SrCu2(BO3)2 (I-42m): theory against experiment

### Volume
| source | value | notes |
|---|---|---|
| experiment | 12.21 Å³/atom | 100 K, diffraction |
| DFT (r2SCAN) | 12.3 Å³/atom | calculated |
| r2SCAN+U | 12.28 Å³/atom | calculated |

### C11
| source | value | notes |
|---|---|---|
| experiment | 258 GPa | tetragonal, low temperature |
| r2SCAN and HSE06 | 242 GPa | calculated |
| DFT (r2SCAN) | 242 GPa | calculated |

### Density
| source | value | notes |
|---|---|---|
| experiment | 4.1 g/cm³ | tetragonal |
| DFT (r2SCAN) | 4.08 g/cm³ | calculated |
| r2SCAN+U | 4.08 g/cm³ | calculated |